[DFT-PBEsol] MgAg2Cu in I-4m2: mean atomic volume = 16 Å3/atom
[DFT-r2SCAN] Sc2RhGa3 in P63/mmc: mean atomic volume = 17 Å3/atom
[DFT-PBEsol] Mo2CrPdN in P4/mmm: mean atomic volume = 13 Å3/atom
[PET-MAD-S 1.6 (machine-learned potential)] Cs2TlCl5 in I4mm: mean atomic volume = 37 Å3/atom; vs experimental value: Cs2TlCl5 (Pnma): volume = 32.49 Å³/atom (diffraction)